Calculated properties

- Cu2 La1 Lu1 O2 Se2 [P4mm], -1.6% uniaxial strain along [100]: GGA-PBEsol volume 16 Å³/atom
- Au8 Cr1 Zr1 [P4/m]: r²SCAN density of states within about 0.2 eV of the Fermi level 0.385 states/eV per atom, largest spin moment on one atom 3.861 μB
- C3 Ge1 Pb3 Sn1 [Cm]: GGA-PBEsol formation energy 1.1 eV/atom
- zincblende beryllium monoxide, +3% biaxial strain in the (001) plane: GGA-PBEsol static dielectric constant 7; vs lab value: unstrained BeO (P63mc): static permittivity 6.8 (ceramic)
- antifluorite sodium monoxide: GGA-PBEsol bulk modulus 49 GPa; vs lab value: bulk modulus 55.6 GPa (synchrotron powder X-ray diffraction in a diamond anvil cell)
- Co1 Sr1 Zn6 [P4/mmm]: PET-OMat-S (machine-learned potential) lowest optical phonon at the zone centre (negative if imaginary) 46.00 cm⁻¹
- Pb3 S4 Sb2 Te2 [R-3m]: PET-MAD-S 1.6 (machine-learned potential) (remark: doubtful: it includes the strain energy of another functional's geometry) formation energy -0.5 eV/atom
- Ca4P2ClI [R-3m]: PET-OMat-S (machine-learned potential) volume 28 Å³/atom
- Al1 Bi2 Ga1 [R3m]: r²SCAN volume 32 Å³/atom
- FeCoNi2 [P4/mmm], +1% biaxial strain in the (001) plane: HSE theoretical band gap 0.0 eV
- Bi1 K3 Se4 [C2/m], on the lattice of Ag3BiSe4: r²SCAN (remark: without LO-TO splitting) highest zone-center phonon frequency 347 cm-1
- Fe1 O3 Pb1 [Pm-3m]: GGA-PBEsol density of states within about 0.2 eV of the Fermi level 0.299 states/eV per atom, spin polarisation near the Fermi level -1.06 %, largest spin moment on one atom 2.715 μB; vs lab value: Fe1 O3 Pb1 (charge-ordered orthorhombic perovskite superstructure, Cmcm): ordered moment 3.8 μB (for Fe, 2 K, neutron powder diffraction)